[DFT (r2SCAN)] VO(AsO₄) (P4/n, tetragonal): bulk modulus B = 42 GPa
[hybrid DFT (HSE06)] Zr₇Ni₈Sn₄Sb₄ (I4̄m2, tetragonal): calculated energy gap = 0.7 eV
[DFT (r2SCAN)] K₂InCr₂HfSe₈ (C2/m, monoclinic): site magnetic moment (max.) = 2.91 μ_B, net magnetization = 0.00 T, abs((N_↑ − N_↓)/(N_↑ + N_↓)) at EF = 0.00 %, FM stabilisation energy against the most favourable competing order = -8 meV per magnetic atom
[HSE06, as a correction to r2SCAN+rVV10] NaDyO2 (I41/amd), (100) surface, against: CdTe (remark: 4f levels left out): ionisation energy calculated with HSE06 = 5.49 eV, E_vac − EC (HSE06) = -0.39 eV
[DFT (r2SCAN)] Al14P8Te9 (P21), (101) surface (remark: perhaps lowered by a distortion): specific surface energy = 0.4 J/m2
[DFT (r2SCAN)] Sc₄Se₃SCl₄ (P2/c, monoclinic): clamped-ion permittivity ε∞ computed with the r2SCAN functional = 5.37
[DFT (r2SCAN)] ordered Cs₀.₅Rb₀.₅ (Pmma, orthorhombic): site magnetic moment (max.) = 0.03 μ_B, net magnetization = 0.01 T, abs((N_↑ − N_↓)/(N_↑ + N_↓)) at EF = 3 %
[DFT (r2SCAN)] ScMg₂Ir₂ (I4/mmm, tetragonal): mean atomic volume = 17 Å³ per atom
[r2SCAN+rVV10] wurtz-stannite Cu₂CdSiS₄: total magnetic moment per atom = 0.0 Bohr magnetons per atom
[DFT (r2SCAN)] Y3NiSi3 (Imm2) (remark: the magnetic order is undecided): total magnetic moment per atom = 0.1 Bohr magnetons per atom
[DFT (r2SCAN)] Al₂O₃ (R3̄, rhombohedral): mean atomic volume = 9 Å³ per atom [measured: Al2O3 (R-3c): volume 8.47 Å³/atom (diffraction)]
[a learned potential, on a structure that the potential relaxed and DFT didn't] GdBi₁₁TeS₅O₃₀ (P1, triclinic): V_MLIP (MLIP-relaxed geometry, not DFT-relaxed) = 14.27 Å³ per atom, MLIP formation energy (MLIP-relaxed structure, no DFT relaxation) = -1.402 eV/atom, MLIP energy above competing phases (MLIP-relaxed structure, no DFT relaxation) = 123 meV per atom
[DFT (r2SCAN)] Hf2GeAs3 (P-4m2), (001) surface: work function Φ = 5.3 eV
[hybrid DFT (HSE06)] BaAgPO4 (P21/c): calculated smallest direct gap = 4.40 eV
[DFT (r2SCAN)] K2Pt8Zn (R-3m), (0001) surface: work function Φ = 2.5 eV
[DFT (r2SCAN)] PdPtSe₂ (P2₁/c, monoclinic): shear modulus of elasticity = 31 GPa, elastic modulus (E) = 85 GPa